Simulation summary

[DFT (r2SCAN)] In2NP (P-4m2) (remark: without LO-TO splitting): highest phonon wavenumber at q = 0 (without LO–TO splitting) = 438 cm-1
[DFT-PBEsol] Sn3SeS5, two-dimensional structure: computed energy gap = 1.36 eV
[DFT (r2SCAN)] Cs2LiInCl6 (Fm-3m) (remark: without LO-TO splitting): highest phonon wavenumber at q = 0 (without LO–TO splitting) = 283 cm-1 [observed: Cs2LiInCl6 (R-3m): highest zone-centre phonon 321 cm⁻¹ (powder, Raman)]
[DFT-PBE] HfZr4C2N3 (Cm): a-axis lattice constant = 10.87 Å, length of lattice vector b = 3.276 Å, c-axis lattice parameter = 8.028 Å, mass density = 8.141 g cm⁻³, mean nearest-neighbour distance = 2.296 Å, lattice parameter β (conventional cell) = 119.6 °
[EAM (force field)] Ni, [001] axis strained uniaxially by +0.8%: strain energy per atom = 0.279 meV/atom, uniaxial stress (+ tensile, − compressive) = 1.117 GPa
[DFT-PBEsol] α-ZrSi (Pnma), +3% biaxial strain in the (001) plane: volume per atom = 18.1 Å³/atom [observed: unstrained ZrSi (Pnma): volume 17.41 Å³/atom (diffraction)]
[DFT (r2SCAN)] AuCuSn8 (C222): a-axis lattice constant = 6.409 Å, length of lattice vector b = 12.00 Å, c-axis lattice parameter = 6.434 Å, mass density = 8.124 g cm⁻³, mean nearest-neighbour distance = 2.796 Å, d_min(Sn–first shell) = 2.776 Å
[DFT-PBE] TaWMoN3 (P3m1): a-axis lattice constant = 2.907 Å, c-axis lattice parameter = 8.632 Å, mass density = 13.22 g cm⁻³, mean nearest-neighbour distance = 2.196 Å, d_min(Mo–first shell) = 2.224 Å, maximum distance from Mo to its first-shell neighbors = 2.228 Å